DFT results

Compound	Space group	System	Functional	Remark	Result	experiment
Na2PdH4	I4/mmm	point defect Fe_Pd, on 1 of 4 sublattice sites	HSE06	-	computed width of the largest electronic gap close to EF 2.069 eV; computed energy gap between occupied and unoccupied states 2.069 eV; total spin magnetic moment of the cell 2 μ_B; highest spin magnetic moment among all atomic sites 2.093 μ_B	-
PdNi2Sn4	R-3m	-	HISS	-	density of electronic states g(E) within roughly 0.2 eV on either side of the Fermi level 0.261 states/eV per atom	-
BaMgS2O8	R-3	vanadium replacing S, with 16.7% vanadium	r²SCAN	-	unit-cell edge length a 4.958 Å; c lattice constant 21.96 Å; avg. dopant–NN distance (4 neighbors) 1.709 Å; volumetric strain based on volume per atom 1.918 %	-
GeS2	Fdd2	-	r²SCAN	-	unit-cell edge length a 11.19 Å; cell length b 22.71 Å; c lattice constant 7.921 Å	a = 11.66, b = 22.34, c = 6.86 Å (diffraction, on the paper's own axes)
Ti3AuC	Pm-3m	neutral Au interstitial, 40-atom cell, from the pure elements	HSE06	doubtful: it includes the strain energy of another functional's geometry	defect formation enthalpy ΔHf 4.29 eV	-
YbBr2	Pnnm	(010) surface, 10.2 Å film	GGA-PBEsol	4f levels left out	electron affinity 2.93 eV	-
AgAl(001)	Pmmn	9.4-Å-thick slab	r²SCAN	-	surface formation energy 1.44 J/m^2	-
CrAs2(010)	Cmc2_1	5.7-Å-thick slab	MS-B86bl	-	highest spin magnetic moment among all atomic sites 3.186 μ_B	-
W3GeSi5	Fmm2	As substituting for Si (next to 1 Ge, 4 Si and 5 W), 1 in 15	MACE-MPA-0 (machine-learned potential)	-	ΔE_sub 1.31 eV	-
Zn4STe3	I-42m	-	PBEsol+D3	-	hole effective mass mh* harmonically averaged over directions 0.223 m_0	-
Sc2W2C3(001)	C2/m	10.3-Å-thick slab	HSE12	doubtful: it includes the strain energy of another functional's geometry	surface formation energy 2.48 J/m^2	-
Ca2MgRh2(100)	P4/mbm	10.4-Å-thick slab	TM	-	work function 3.04 eV	-
Ba4Ag3Cu	Pmm2	neutral C interstitial, 32-atom cell	BEEF-vdW	-	density of electronic states g(E) within roughly 0.4 eV on either side of the Fermi level 0.733 states/eV per atom	-
HfZr2Rh2NiAl3	Amm2	-	r2SCAN+rVV10	-	computed Eg 0.00 eV	-
AuCu2Zn	P4/mmm	-	r²SCAN	-	density of electronic states g(E) within roughly 0.4 eV on either side of the Fermi level 0.293 states/eV per atom	-
Hf2TaS3Se3	-	sheet	GGA-PBEsol	-	density of electronic states g(E) within roughly 0.4 eV on either side of the Fermi level 0.364 states/eV per atom	-